DFT results

| Formula | Symmetry | System | Functional | Remark | Result | experimental value |
|---|---|---|---|---|---|---|
| zircon-type yttrium chromate(V) | - | - | SCAN | - | net magnetic moment 0.17 μB per atom | - |
| cadmium tetraphosphide | P2$_{1}$/c, monoclinic | - | DFT-PBEsol | - | volume 20.1 Å³ per atom | volume 20.67 Å³/atom (diffraction) |
| scheelite-type calcium molybdenum oxide | - | - | PBE+U | - | electronic permittivity 3.88 | - |
| olivine-type Mg$_{2}$GeSe$_{4}$ | - | - | r2SCAN+D4 | - | formation energy -1.01 eV per atom | - |
| CdI2-type VCl2 | P-3m1 | - | RPBE | it relaxed far from the starting structure | theoretical least direct gap 1.57 eV | - |
| yellow-phase cesium tin triiodide | Pnma, orthorhombic | cell and ions relaxed in r2SCAN+rVV10 | G0W0 and the Bethe-Salpeter equation, for the lowest exciton, which may be dark or indirect | - | theoretical optical gap 3.02 eV | - |
| La2ZrS5 | Pnma | on the r2SCAN structure | G₀W₀@r2SCAN | - | theoretical band gap 2.30 eV | - |
| sodium sulphite | P$\bar{3}$, trigonal | - | HSE06+D3 | - | theoretical least direct gap 6.82 eV | - |